Simulation summary

Formula	Symmetry	Theory	Result	experimental value
Li2SO4·H2O	P2_1	revPBE	unit cell dimension a 5.670 Å; length of lattice vector b 5.022 Å; c-axis length 8.432 Å; β angle 107.35 °	a = 5.448, b = 4.834, c = 8.141 Å (single crystal, 90 K, single-crystal X-ray diffraction, on the paper's own axes)
C15 YIr2	Fd-3m	PBE+D3	unit cell dimension a 7.512 Å	a = 7.518 Å (C15)
Ti2GaN MAX phase	-	rev-vdW-DF2	unit cell dimension a 2.999 Å; c-axis length 13.242 Å	a = 3.004 Å (hexagonal)
LaRh	Cmcm	optB88-vdW	unit cell dimension a 3.982 Å; length of lattice vector b 11.300 Å; c-axis length 4.220 Å	-
V2AlC MAX phase	-	vdW-DF3-opt2	unit cell dimension a 2.891 Å; c-axis length 13.058 Å	a = 2.91, c = 13.19 Å (MAX phase)
CeRhAs	Pnma	SCAN	unit cell dimension a 7.595 Å; length of lattice vector b 4.368 Å; c-axis length 7.156 Å	a = 7.535, b = 4.308, c = 7.365 Å (on the paper's own axes)
CsB3O5	P2_12_12_1	optB86b-vdW	unit cell dimension a 6.221 Å; length of lattice vector b 8.523 Å; c-axis length 9.093 Å	a = 6.18, b = 8.48, c = 9.17 Å (diffraction, on the paper's own axes)
Li3NiCoMnO6	C2	r²SCAN+rVV10	unit cell dimension a 4.938 Å; length of lattice vector b 8.521 Å; c-axis length 4.977 Å; β angle 109.42 °	-
TbFeO3	Pnma	revPBE	unit cell dimension a 5.699 Å; length of lattice vector b 7.727 Å; c-axis length 5.346 Å	a = 5.598, b = 7.642, c = 5.329 Å (powder XRD, on the paper's own axes)
rhombohedral CsGeBr3	R3m	DFT (r2SCAN)	unit cell dimension a 7.940 Å; c-axis length 10.085 Å	a = 7.905, c = 9.976 Å (powder X-ray diffraction)
CeRhIn5	P4/mmm	B3LYP	unit cell dimension a 4.768 Å; c-axis length 7.715 Å	a = 4.653, c = 7.538 Å (tetragonal HoCoGa5 type, single crystal, powder x-ray diffraction)
TmNi2B2C	I4/mmm	rVV10	unit cell dimension a 3.519 Å; c-axis length 10.528 Å	a = 3.487, c = 10.586 Å (295 K, neutron diffraction)
EuZnGeS4	Fddd	hybrid DFT (HSE06)	unit cell dimension a 12.252 Å; length of lattice vector b 20.728 Å; c-axis length 20.782 Å	a = 12.234, b = 20.398, c = 20.682 Å (296 K, diffraction, on the paper's own axes)
2H-WSe2	P6_3/mmc	LAK	unit cell dimension a 3.346 Å; c-axis length 13.804 Å	a = 3.3 Å
spinel CdCr2Se4	Fd-3m	OFR2	unit cell dimension a 10.708 Å	a = 10.731 Å (diffraction)
MAX-phase V2GeC	-	BLYP	unit cell dimension a 3.069 Å; c-axis length 12.239 Å	a = 3, c = 12.25 Å (MAX phase)